La5Cu2O10 in I4/mmm, #139; PBE; magnetic moment per atom 0.05 μB per atom
Li4Mn2P3 in C222, #21; r2SCAN; magnetic moment per atom 0.44 μB per atom
LiBeN in P213, #198; PBE; magnetic moment per atom 0.00 μB per atom
Ta4ZnB4 in Immm; PBE; magnetic moment per atom 0.00 μB per atom
MgRh2B2 in Fddd, #70; r2SCAN; magnetic moment per atom 0.00 μB per atom
MnSiF6 in P63/m, #176; r2SCAN+U; magnetic moment per atom 0.00 μB per atom
Fe3Ge in Fm-3m; r2SCAN; magnetic moment per atom 1.79 μB per atom [experimental value: saturation moment per atom 1.323 μB (saturation magnetisation)]
LuNiSn in P-62m, #189; PBE; magnetic moment per atom 0.00 μB per atom
Na4P2S7 in C2, #5; r2SCAN+rVV10; magnetic moment per atom 0.00 μB per atom
Lu3O4F in C2/c, #15; r2SCAN; magnetic moment per atom 0.00 μB per atom
BaNi2S2 in I4/mmm, #139; r2SCAN (remark: the magnetic order is undecided); magnetic moment per atom 0.40 μB per atom
PbB2O3F2 in P31m; r2SCAN+rVV10; magnetic moment per atom 0.00 μB per atom